Formula & Space group & Case & Theory & Remark & Result & measured \\
\hline
Sc2Ni2Sn & Immm, no. 71 & - & DFT (PBEsol) & - & Debye temperature (elastic) 297.8 K & - \\
Y2Ru2GeSi & P4mm & at 4 GPa & CHGNet 0.3.0 (machine-learned potential) & - & lowest Γ-point phonon frequency excluding acoustic modes (imaginary reported as negative) 68.98 cm^-1 & - \\
AlInWO6 & P312 & -1% biaxial strain in the (10-10) plane & DFT (PBEsol) & - & low-frequency dielectric constant 27 & - \\
Cd2Mg2SeTe3 & R3m, no. 160 & - & DFT (PBEsol) & - & bulk modulus B_0 40 GPa & - \\
LiIrSe2 & R-3m, no. 166 & on the lattice of LiIrS2 & r2SCAN meta-GGA & - & lowest Γ-point phonon frequency excluding acoustic modes (imaginary reported as negative) 172.9 cm^-1 & - \\
KNaMgTe2 & I-4m2, no. 119 & - & vdW-DF3-opt1 & - & c44 -0.07 GPa & - \\
Ba2TiNbO6 & Fm-3m, no. 225 & at 2 GPa & r2SCAN meta-GGA & - & bulk resistivity at room temperature 18 μΩ cm & - \\
Si3C & P-3m1, no. 164 & +3% uniaxial strain along [11-20], other dimensions held & HSE06 hybrid DFT & - & calculated band gap 0.0 eV & - \\
LN-type ZnSnO3 & - & +2% biaxial strain in the (11-20) plane & DFT (PBEsol) & - & lowest Γ-point phonon frequency excluding acoustic modes (imaginary reported as negative) 99.94 cm^-1 & - \\
Zn4Pt2GaSi & P-6m2, no. 187 & - & DFT (PBEsol) & - & bulk modulus B_0 143 GPa & - \\
Ti2TaC2 & C2/c, no. 15 & - & DFT (PBEsol) & - & heat of formation -0.8 eV/atom & - \\
SrYSi & I4/mmm, no. 139 & - & HSE06 hybrid DFT & - & lowest Γ-point phonon frequency excluding acoustic modes (imaginary reported as negative) 42.36 cm^-1 & - \\
Bi2Se2Te & C2/m & - & vdW-DF & - & calculated band gap 0.7 eV & Bi2Se2Te (alloy, R-3m): band gap = 0.25 eV (ARPES at 10-80 K) \\
Ca2AsP3N8 & P1 & - & BEEF-vdW & - & E_mix (ref. CaP2N4 and CaAs2N4, both Cc) 11.6 meV per atom & - \\
NbWIr2 & Pmmm, no. 47 & - & r2SCAN meta-GGA & - & heat of formation -0.4 eV/atom & - \\
SrPb3S4 & R-3m, no. 166 & - & r2SCAN meta-GGA & without LO-TO splitting & ω_max(Γ) 250 cm^-1 & - \\